Calculated properties

According to revPBE, a film, in (110) orientation, of BP (about 8 Å thick, with Sb for the outermost P) has a work function φ of 4.07 eV. According to PBEsol, tetragonal LiCuO(110) (I4/mmm, no. 139) (12.0 Å film) has a calculated direct gap Eg,dir of 1.646 eV. At the PBE+D4 level, beta-Ag₂Te(001) (11.4 Å film) shows a work function φ of 4.13 eV. At the r2SCAN level, the (101) surface of VSb2 (I4/mcm) (4.2 Å film) shows an electronic DOS in a window of about ±0.2 eV centered on the Fermi energy of 0.824 states/eV per atom. At the PBE level, the (11-20) surface of ScAlO3 (R3c) (7.7 Å film) shows an electron affinity of 2.86 eV. According to PET-OMAD-S (machine-learned potential), rhombohedral In₃Ga₂AsSb₄ (R3m, no. 160) has a compression modulus of 44 GPa. At the r2SCAN level, Hf at the Zr position in tetragonal BaSrZrTiO₆ (P4₂/m, no. 84) (1 in 4) (remark: doubtful) shows a substitution energy of -0.27 eV. According to PBE+D3(BJ), a sheet of Ti2N2ClBr (Pmm2) (3 layers) has a cleavage energy of 0.30 J/m². According to PBEsol, trigonal HgZn₂Te₃(11-20) (P3m1, no. 156) (8.8 Å film) has a VBM depth below vacuum of 5.11 eV. According to PBE, tetragonal Mg₂SnSiN₄ (I-4, no. 82) has an a-axis lattice constant of 4.739 Å and a c-axis lattice parameter of 8.887 Å. At the r2SCAN level, hexagonal SrAlGe (P-6m2, no. 187) shows a calculated band gap Eg of 0.00 eV. As measured, it has a band gap of 0 eV (a metal, no gap). At the LDA level, HfZrTi2NbN5 (Imm2) (remark: doubtful: it includes the strain energy of another functional's geometry) shows a HfTi₃NbN₅–HfZr₃NbN₅ mixing energy (Imm2 endmembers as reference) of 20.69 meV per atom.